Calculated properties

* Pt5Ge (C2/m): DFT (LDA) density of states within about 0.2 eV of the Fermi level 0.890 states/eV per atom
* S (C2221), -0.75% biaxial strain in the (001) plane: PET-OMAD-S+D3(BJ) (machine-learned potential) volume 21 Å³ per atom [observed: unstrained S (Fddd): volume 26.15 Å³/atom (293 K, diffraction)]